monoclinic Ag<sub>2</sub>B<sub>2</sub>SeS<sub>3</sub> in C2 by r²SCAN → magnetic moment 0.00 μB per atom
tetragonal CdZn<sub>15</sub>Be<sub>16</sub>Te<sub>32</sub> (cadmium zinc beryllium telluride) in I-4m2 by HSEsol → calculated band gap with SOC 2.08 eV, density ρ 5.52 g/cc, energy relative to the most stable decomposition products 26 meV atom⁻¹
orthorhombic NiPdSi<sub>2</sub> (nickel palladium silicide) in Pmn2<sub>1</sub>, (001) facet, no spin by r²SCAN → surface formation energy 1.53 J m⁻²
tetragonal Ca<sub>4</sub>MnO<sub>5</sub> (calcium manganese oxide) in I4/m, (001) facet by RPBE → hydrogen adsorption energy calculated with the RPBE functional 0.56 eV
orthorhombic perovskite InPrO<sub>3</sub> by HSE06 (remark: 4f levels left out) → calculated VBM–CBM gap 4.24 eV
CuInSnS4 in Imma by r²SCAN → mean atomic volume 20.8 Å3/atom
tetragonal CdZnSe<sub>2</sub> (cadmium zinc selenide) in P-4m2 by DD-RSH-CAM with spin-orbit coupling → calculated VBM–CBM gap 2.24 eV [experiment: CdZnSe2 (alloy, F-43m): band gap = 2.1 eV (experimental value quoted from Adachi's 2009 compilation)]
triclinic Ga<sub>20</sub>La<sub>12</sub>O<sub>47</sub>Se(11-1) surface in P1 by r²SCAN → surface formation energy 1.10 J m⁻²
La8Ge5Bi in I-4, interstitial H by r²SCAN → H–host binding energy for a single guest atom 0.79 eV, V(host + one H atom) − V(host) 5.9 Å^3, change in the cell's net magnetic moment due to a single hydrogen interstitial 0.00 μB
cubic MgHg<sub>3</sub>S<sub>4</sub> (magnesium mercury sulfide) in P-43m, O<sub>i</sub> by the study of a defect in DD-RSH-CAM (with r2SCAN+rVV10's lattice and size correction) → E<sub>C</sub> − E<sub>D</sub> (DD-RSH-CAM) 0.86 eV, distance of the deepest charge transition level from the closer band edge, calculated with DD-RSH-CAM 0.84 eV
triclinic Lu<sub>7</sub>HfW<sub>8</sub>O<sub>32</sub> (lutetium hafnium tungsten oxide) in P1 by r2SCAN+U → formation energy per atom -2.93 eV per atom
LiNi4Al3 in P4/mmm, (110) surface, no spin by r²SCAN → vacuum work function 4.47 eV
tetragonal Sn<sub>4</sub>Cd<sub>8</sub>HfGe<sub>3</sub>P<sub>16</sub> in I-4 by r2SCANh → calculated VBM–CBM gap 1.76 eV
tetragonal CdCrO<sub>4</sub> (cadmium chromium oxide) in I4<sub>1</sub>/a, (114) facet, no spin by r²SCAN → surface formation energy 0.50 J m⁻²
orthorhombic MgCdSe<sub>2</sub> (magnesium cadmium selenide) in Pna2<sub>1</sub> by r2SCAN+rVV10 → density ρ 4.50 g/cc, energy relative to the most stable decomposition products 11 meV atom⁻¹, cohesive energy 3.23 eV per atom
LaMo5O8 in P21/c by HSE06 (remark: the magnetic order is undecided) → max. atomic moment 0.55 μB, magnetisation μ<sub>0M</sub> 0.00 T, magnetic energy difference ΔE = E<sub>other</sub> − E<sub>FM</sub> (lowest-energy other order) -1 meV per magnetic atom
tetragonal CuCd<sub>2</sub>GaSe<sub>4</sub> (copper cadmium gallium selenide) in I-42m, (102) facet by RPBE (remark: relaxed again to a volume 9% larger than its try's) → carbon adsorption energy calculated with the RPBE functional 4.54 eV
LaYO3 in Ibca by a search for surface states (r2SCAN) → surface band gap (semilocal DFT) 3.32 eV
Ba2Cu2ThTe5 in C2/m by r²SCAN → magnetic moment 0.00 μB per atom
monoclinic Li<sub>4</sub>Zr<sub>3</sub>O<sub>8</sub> (lithium zirconium oxide) in P2/c, (12-3) facet by r²SCAN → surface formation energy 1.02 J m⁻²
spinel Rh<sub>2</sub>CuSe<sub>4</sub> by r2SCAN+rVV10 → rigidity modulus 26 GPa, elastic modulus (E) 71 GPa
Na2Sn2Se3 in I213 by HSE06 → calculated E<sub>g</sub>^dir 1.40 eV, calculated band gap with SOC 1.20 eV
rhombohedral RhBO<sub>3</sub> in R-3c by HSE06 → formation energy per atom -1.74 eV per atom
hexagonal Nb<sub>3</sub>AsTe<sub>3</sub> in P6<sub>3</sub>/m by r²SCAN → mean atomic volume 24.4 Å3/atom
tetragonal Zn<sub>4</sub>SeS<sub>3</sub> in I-42m by r2SCAN+rVV10 → density ρ 4.52 g/cc, energy relative to the most stable decomposition products 5 meV atom⁻¹, cohesive energy 3.26 eV per atom
tetragonal intermetallic Pt<sub>15</sub>AlSn<sub>4</sub>(115) surface in P4/mmm by r²SCAN (remark: on (115), nearest to Al and Pt) → dissociation barrier of adsorbed H<sub>2</sub>O (r2SCAN) 0.50 eV, E<sub>TS</sub> for H<sub>2</sub>O dissociation in r2SCAN -0.14 eV, r2SCAN dissociative adsorption energy of H<sub>2</sub>O (adjacent fragments) -0.85 eV
antiperovskite SnCa<sub>3</sub>O by r²SCAN → formation energy per atom -1.81 eV per atom
tetragonal intermetallic Sc<sub>5</sub>MgCo<sub>4</sub> in P4/mmm by r²SCAN → density ρ 4.68 g/cc, energy relative to the most stable decomposition products 3 meV atom⁻¹, cohesive energy 4.33 eV per atom, density of states at the Fermi energy 0.37 per eV per atom
orthorhombic ZnInAlO<sub>4</sub> (zinc indium aluminum oxide) in Imma by r²SCAN → bulk modulus 175 GPa
monoclinic Cr<sub>3</sub>NiP<sub>4</sub> (chromium nickel phosphide) in Pm, (101) facet by RPBE (remark: on the second side of (101), next to Cr) → RPBE energy of N<sub>2</sub> fragments coadsorbed on neighboring sites -0.38 eV
orthorhombic ZnSiN<sub>2</sub> in Pna2<sub>1</sub>, neutral V<sub>N</sub>, N-rich by r²SCAN → ΔE<sub>f</sub> 5.37 eV
orthorhombic Be<sub>2</sub>PN<sub>3</sub> in Cmc2<sub>1</sub> by r²SCAN → STH level depth 1.37 eV, self-trapping energy of the hole polaron 0.081 eV